DFT results

[PBE] LaAgPbSb (space group P4/nmm, #129), +4.5% biaxial strain in the (110) plane: unit-cell parameter a = 4.701 Å, c-axis lattice parameter = 10.58 Å, ρ = 8.204 g/cm³, nearest-neighbor distance averaged over all atoms = 3.110 Å, minimum first-shell coordination distance d_min of Ag = 2.955 Å, longest Ag–X distance (X = first-shell neighbor) = 3.624 Å
[r2SCAN] AuAg (space group Imma, #74): density of states within about 0.4 eV of the Fermi energy = 0.290 states/eV per atom
[PBEsol] titanium dioxide (space group P6_222, #180): calculated band gap = 3.46 eV; vs observed: TiO2 (anatase, I41/amd): band gap = 3.2 eV (bulk value)
[MACE-MPA-0 (machine-learned potential)] BaNa2S2 (space group P-3m1, #164) (remark: without LO-TO splitting): highest optical phonon frequency at Γ = 211 cm^-1
[PBE] C54 TiSi2 (space group Fddd), +2.4% biaxial strain in the (001) plane: V/N = 14.8 Å³ per atom; vs observed: unstrained TiSi2 (Fddd): volume = 14.14 Å³/atom (diffraction)
[r2SCAN+D3(BJ)] BiIr2NbS8 (space group Pmn2_1, #31), -1% biaxial strain in the (001) plane: V/N = 20.3 Å³ per atom
[CHGNet 0.3.0 (machine-learned potential)] iron telluride (space group Fm-3m, #225) (remark: not the ground state): V/N = 18.9 Å³ per atom; vs observed: FeTe (P63/mmc): volume = 17.67 Å³/atom (diffraction)
[LDA] germanium diselenide (space group Pa-3, #205) (remark: doubtful: it includes the strain energy of another functional's geometry): E − E(Fdd2) = 116.2 meV/atom
[PBEsol] BaYAs (space group I4/mmm, #139): V/N = 27.3 Å³ per atom
[PBE] MoReTe4 (space group P-6m2, #187): magnetic moment = 0.10 μB/atom
[PBE] LaLuF6 (space group P2/m, #10) (remark: doubtful): b = 4.050 Å, c-axis lattice parameter = 7.008 Å, nearest-neighbor distance averaged over all atoms = 2.271 Å
[PBEsol] ordered AlP0.5As0.5 (space group R3m, #160): wavenumber of the lowest-lying optical phonon at the Brillouin zone centre (negative if imaginary) = 85.18 cm^-1
[Stillinger-Weber (force field)] Zn4SSe2Te (space group Pmm2), -2% uniaxial strain along [100]: strain energy = 3.024 meV/atom, axial stress under uniaxial loading (tensile positive) = -2.018 GPa
[SevenNet-0 (machine-learned potential)] MnFe2 (space group Fmmm, #69) (remark: doubtful: it relaxed to a cell whose proportions differ from the given one's by over 8%): V/N = 11.1 Å³ per atom
[LDA] ordered InSe0.5S0.5 (space group P-3m1, #164): elastic stiffness coefficient c13 = 15.34 GPa, elastic stiffness coefficient c33 = 40.19 GPa, elastic stiffness coefficient c44 = 9.57 GPa, ν_VRH = 0.283
[LDA] tin ditelluride (space group P6_3mc, #186): density of states within about 0.2 eV of the Fermi energy = 0.555 states/eV per atom
[PBEsol] LiVNBr (space group P-6m2, #187): magnetic moment = 0.10 μB/atom
[optB88-vdW] Cu3Au-type MnPt3: magnetic moment = 1.06 μB/atom; vs observed: saturation moment per atom = 1.01 μB (Cu3Au type, 0 K, ordered state)
[PBEsol] Zr2Ir (space group I4/mcm, #140), +0.5% biaxial strain in the (001) plane: V/N = 19.8 Å³ per atom
[PBEsol] ordered Sc0.375Al0.625N (space group Pm, #6): average nearest-neighbor distance at the 4-coordinate Sc site = 2.052 Å
[r2SCAN+D3(BJ)] tin(IV) iodide (space group P-43m, #215): B_0 = 5 GPa; vs observed: SnI4 (Pa-3): bulk modulus = 7.9 GPa (298 K, isothermal)
[PBE] CoPd2Ni (space group Cm, #8): calculated band gap = 0.00 eV
[PET-OMat-S (machine-learned potential)] BaNb3O6 (space group R3m, #160), +1% uniaxial strain along [0001]: V/N = 13.1 Å³ per atom; vs observed: unstrained BaNb3O6 (R3m): volume = 13.19 Å³/atom (diffraction)
[MACE-MPA-0 (machine-learned potential)] ordered Ti2Ge0.5Si0.5 (space group P-6m2, #187) (remark: without LO-TO splitting): highest optical phonon frequency at Γ = 337 cm^-1
[PBE] TiCu (space group Amm2, #38), -3% uniaxial strain along [100]: V/N = 14.5 Å³ per atom; vs observed: unstrained TiCu (P4/mmm): volume = 14.08 Å³/atom (diffraction)
[WC] Hf4C3N (space group R-3m, #166): density of states within about 0.2 eV of the Fermi energy = 0.152 states/eV per atom
[PBEsol] PbCdS2 (space group Cm, #8): ΔE_f = -0.53 eV atom⁻¹
[MACE-MPA-0 (machine-learned potential)] Ba2HgO3 (space group C2/c, #15): ΔE_f = -1.91 eV atom⁻¹
[PBE+D3(BJ)] YTaBr7Cl (space group P1, #1): unit-cell parameter a = 6.507 Å, b = 6.560 Å, c-axis lattice parameter = 7.788 Å, ρ = 4.467 g/cm³, nearest-neighbor distance averaged over all atoms = 2.536 Å
[SevenNet-0 (machine-learned potential)] La2MnCoSi2 (space group P-4m2, #115), +1% biaxial strain in the (001) plane: V/N = 20.5 Å³ per atom
[PBEsol] face-centered cubic cadmium (remark: doubtful): V/N = 20.7 Å³ per atom; vs observed: Cd (P63/mmc): volume = 21.59 Å³/atom (diffraction)
[PBE+U] NaMnVO5 (space group Pmn2_1, #31): V/N = 13.1 Å³ per atom